Calculated properties

AlTi2C [Cmmm]
functional: PBEsol
power reflection coefficient at 589 nm: 54.26 %
index of refraction n for 589 nm light: 2.884
optical extinction coefficient at a wavelength of 589 nm: 3.184
index of refraction n for 193 nm light: 1.571
optical extinction coefficient at a wavelength of 193 nm: 2.290

beta-tetrathiafulvalene (C$_6$H$_4$S$_4$), under 1.5 GPa pressure
functional: PBEsol+D3
hole effective mass (harmonic mean over directions): 2.330 m_0

Cs$_2$Rb$_2$KCuSb$_2$ [R$\bar{3}$m, #166]
functional: MACE-MPA-0 (machine-learned potential)
lowest q = 0 optical phonon frequency ν$_{opt}$ (minus sign if imaginary): 26.48 cm-1

Ni$_5$Si [Pmmn, #59], ferromagnetic (100) planes stacked antiferromagnetically
functional: MS-PBEl
remark: doubtful: it includes the strain energy of another functional's geometry
energy with respect to the ferromagnetically initialized state: 8.28 meV per Ni atom

Hf$_7$Rh$_6$ [R$\bar{3}$m, #166], keeping the Ta$_7$Rh$_6$ lattice
functional: r2SCAN
mean nearest-neighbour (NN) spacing: 2.663 Å
mean radius of the first coordination shell around the hafnium site: 2.956 Å

YRu$_3$AlSn [P6$_3$/mmc, #194], (0001)-plane biaxial strain: +2.4%
functional: MACE-MPA-0 (machine-learned potential)
strain-induced change in total energy: 9.640 meV/atom
mean in-plane stress σ$_∥$ (positive = tensile): 3.350 GPa

CsGeBiI6 [P312]
functional: r2SCAN
remark: without LO-TO splitting
maximum zone-center phonon frequency (no LO-TO splitting): 146 cm-1

C$_{12}$H$_4$I$_4$O$_2$S$_4$ [P$\bar{1}$, #2], (100)-plane biaxial strain: -0.5%
functional: r2SCAN+rVV10
cell parameter a: 6.885 Å
b-axis lattice constant: 7.388 Å
c lattice constant: 9.695 Å
mass density: 3.168 g/cc
mean nearest-neighbour (NN) spacing: 1.426 Å
d$_{min}$(O–first shell): 1.239 Å
measured: C12H4I4O2S4 (P-1): a = 7.1, b = 7.729, c = 9.751 Å (single crystal, 300 K, synchrotron single-crystal X-ray diffraction, on the paper's own axes)